DFT results

LDA gives Mg₇ZnO₈ (Cmmm) (-1.5% axial strain in the [100] direction) a strain energy per atom of 2.236 meV/atom and a uniaxial stress σ (positive in tension) of -5.055 GPa.
PET-OMat-S (machine-learned potential) predicts that Tl₄C₃ (R3̄m) has an elastic constant C44 of 20.46 GPa, a ν (Hill average) of 0.305, a polycrystalline P-wave velocity of 3.140 km s⁻¹, a speed of sound (shear waves, polycrystal) of 1.663 km s⁻¹ and a Debye characteristic temperature from elastic data of 204.2 K.
PBEsol+D3(BJ)-ATM+SOC predicts that InTaSe₄ (Cmmm) has a calculated bandgap of 0.00 eV.
PBE predicts that Bi₃FeAl₂O₉ (P4/mmm) has a magnetization M of 0.16 μ_B/atom.
PBEsol gives CsTlP₂S₆ (Imm2) (+2.4% isotropic strain within the (100) plane) a length of lattice vector a of 7.043 Å, a b of 9.280 Å, a cell length c of 8.561 Å, a crystallographic density Dx of 3.511 g cm⁻³, a mean NN distance of 2.295 Å and a minimum distance from S to its nearest neighbors of 1.981 Å.
GW (G0W0 from PBE) gives Hg₂Zn₂S₃Se (P3m1) a calculated lowest direct band-gap energy E_dir of 0.714 eV.
PBE gives HfZrSi₂O₈ (I4̄m2) (+2.4% strain along [100], no Poisson relaxation) (remark: without LO-TO splitting) an ω_max(Γ) of 957 cm⁻¹. In experiments on unstrained HfZrSi2O8 (alloy, I41/amd), the highest zone-centre phonon is 1014 cm⁻¹ (Raman spectroscopy).
PBE gives MoCrNi₂ (P4/mmm) (-1.2% isotropic strain within the (001) plane) (remark: doubtful) a volume per atom of 12.1 Å³/atom.